Task: estimate the r2SCAN result for rhombohedral Ca3LaAs3 (space group #161).
Answer: incompressibility 50 GPa

Q: What does r2SCAN give for MoB2O6 (space group Pmn21)?
A: The incompressibility is 14 GPa.

Q: What does r2SCAN give for monoclinic BaRuF5 (space group #14)?
A: The incompressibility is 57 GPa.

Task: estimate the r2SCAN result for cubic perovskite strontium ferrate(IV) (space group #221).
Answer: incompressibility 156 GPa
Experimentally, it has a bulk modulus of 146 GPa.

Q: What does PBEsol give for orthorhombic Ca3CuNi2N3 (space group #66)?
A: The incompressibility is 111 GPa.

Task: estimate the r2SCAN result for cubic Ti7WN8 (space group #225).
Answer: incompressibility 309 GPa

Task: estimate the r2SCAN result for orthorhombic Pd6Sn2Ge (space group #62).
Answer: incompressibility 143 GPa

Q: What does r2SCAN+U+rVV10 give for orthorhombic PbFeO(BO3) (space group #62)?
A: The incompressibility is 79 GPa.

Task: estimate the r2SCAN result for tetragonal Ba4Mn2TaSbO11F (space group #109).
Answer: incompressibility 141 GPa

Q: What does r2SCAN give for triclinic CaFe2(CO3)4 (space group #2)?
A: The incompressibility is 66 GPa.

Task: estimate the r2SCAN+U result for Mn4O5(OH)3 (space group P1).
Answer: incompressibility 132 GPa

Task: estimate the r2SCAN+U result for orthorhombic Cs2FeO4 (cesium ferrate(VI)) (space group #62).
Answer: incompressibility 26 GPa

Q: What does r2SCAN give for orthorhombic YPtGe (space group #44)?
A: The incompressibility is 120 GPa.

Task: estimate the r2SCAN+U result for monoclinic LaMo2O6 (space group #12).
Answer: incompressibility 166 GPa

Q: What does r2SCAN give for orthorhombic ordered IrSn0.5Si0.5 (space group #59)?
A: The incompressibility is 195 GPa.

Task: estimate the r2SCAN+rVV10 result for tetragonal Li2Ba4ScOsO6F6 (space group #139).
Answer: incompressibility 112 GPa

Q: What does r2SCAN give for HfTi4Mn2 (space group R-3m)?
A: The incompressibility is 101 GPa.

Q: What does r2SCAN give for rhombohedral CoPd3S (space group #167)?
A: The incompressibility is 146 GPa.

Task: estimate the r2SCAN+rVV10 result for Na3LiCd2Bi2O (space group Immm).
Answer: incompressibility 33 GPa

Q: What does r2SCAN give for orthorhombic Ti2S (space group #58)?
A: The incompressibility is 157 GPa.

Task: estimate the r2SCAN result for Co6Ni4Pd3Cu11 (space group I4/mmm).
Answer: incompressibility 187 GPa

Task: estimate the r2SCAN result for tetragonal FeIr (space group #141).
Answer: incompressibility 244 GPa

Task: estimate the r2SCAN result for LiBa2Al(BF4)2F6 (space group R3).
Answer: incompressibility 48 GPa

Task: estimate the r2SCAN+rVV10 result for trigonal BiSnTe (space group #164).
Answer: incompressibility 28 GPa